Calculated properties

At the r2SCAN+rVV10 level, C25H28N2O12S2 in P1, triclinic shows a theoretical band gap of 2.70 eV.

In the lab, ZrLi2TeO6 (R3) shows a band gap of 4.06 eV. According to HSE06, ZrLi2TeO6 in R3, rhombohedral has a theoretical band gap of 4.86 eV.

At the r2SCAN+rVV10 level, C10H14N2O2S in P-1 shows a theoretical band gap of 3.88 eV.

At the HSE06 level, MgCsSbCl6 in P312, trigonal shows a theoretical band gap of 4.34 eV.

According to HSE06, Am2Th3O9 in I-4m2, tetragonal has a theoretical band gap of 1.96 eV.

At the r2SCAN level, Al2Ni5Zr in I4/mmm, tetragonal shows a theoretical band gap of 0.00 eV.

According to HSE06, C10H8N2O8 in P21/c, monoclinic has a theoretical band gap of 2.99 eV.

According to r2SCAN+U, Mn2ZnMgO6 in R3, rhombohedral has a theoretical band gap of 2.32 eV.

At the HSE06 level, Sr3KBr7 in Cmcm, orthorhombic shows a theoretical band gap of 4.96 eV.

At the GW (G0W0 from r2SCAN) level, Mg4TeSe3 in R3m shows a theoretical band gap of 3.38 eV.

At the HSE06 level, BaSb2F12 in P-1, triclinic shows a theoretical band gap of 7.38 eV.

According to r2SCAN, Ti2Pt3Zn2 in R-3m has a theoretical band gap of 0.00 eV.